Calculated properties

crystal, space group, system, experimental value, method, remark, result
Al2 Se2 Te1(301), I41md, -, -, r2SCAN+rVV10, may be polar, surface energy γ 0.72 J/m^2
tetradymite-type Sb2Te2Se, R-3m, -, "band gap = 0.34 eV (296 K, optical transmission)", HSE06, -, calculated min. direct gap 0.39 eV
Mg1 O9 V4, P4/n, -, -, r2SCAN+U, -, enthalpy of formation -2.52 eV/atom
Bi1 Cu1 O1 Te1, P4/nmm, -, -, r2SCAN, -, net magnetic moment μ 0.00 Bohr magnetons per atom
Li1 O5 Sc4, I4/m, -, -, linear response in r2SCAN, -, λep 0.46
Ba2 In1 O4, I4/mmm, -, -, r2SCAN+rVV10, -, net magnetic moment μ 0.14 Bohr magnetons per atom
As2 Ba1 Ga2, P2/m, -, -, r2SCAN, -, net magnetic moment μ 0.00 Bohr magnetons per atom
Bi1 Sc1 Zr2, I-4, -, -, r2SCAN, -, cell volume per atom 24.4 Å^3/atom
P1 Sc2 Sn1, R-3m, -, -, r2SCAN, -, mass density 4.58 g/cm³; formation energy with respect to competing phases 31 meV/atom; E_coh 4.84 eV/atom; N(EF) 0.36 per eV per atom
ZrAu3, Pmmn, -, -, r2SCAN, -, enthalpy of formation -0.55 eV/atom
Ag1 Bi1 O1 S1, P4/nmm, -, -, r2SCAN+rVV10, -, shear modulus of elasticity 38 GPa; Young's modulus (Y) 101 GPa
WFeB, Pnma, (103) surface, -, r2SCAN, -, WF 4.54 eV
Pr3Cu4Si4, Immm, -, -, r2SCAN, -, enthalpy of formation -0.65 eV/atom
Ca1 Fe1 O6 Te1, C2, -, -, Boltzmann equation in r2SCAN, without scattering by spins, "lattice thermal conductivity anisotropy κ_max/κ_min at 300 K (r2SCAN) 2.03; lattice thermal conductivity along the least conductive direction at 300 K (r2SCAN) 4.58 W/m-K; isotropic average of the lattice thermal conductivity tensor at 300 K (Boltzmann transport, r2SCAN meta-GGA) 7.65 W/m-K"
NaBaSn2, Amm2, -, -, r2SCAN+rVV10, -, enthalpy of formation -0.55 eV/atom
Be1 Hg1 Se2, I-42d, -, -, "AMSET without the carriers' screening of phonons (r2SCAN's bands fitted to HSE06's, with spin-orbit coupling)", -, "polar optical phonon (POP) fraction of intrinsic electron scattering at 600 K 98 %; best-to-worst-axis S²σ ratio at 600 K from AMSET, at the electron concentration that maximizes the best-axis S²σ 1.4; AMSET power factor at 600 K and optimal electron doping along the most favourable axis 3.3 μW/(cm K²); electron conductivity σn at 600 K (10¹⁹ electrons/cm³, AMSET) 97 S/cm; AMSET-calculated mobility at 600 K for an electron concentration of 10¹⁹ cm⁻³ 60 cm2/V·s"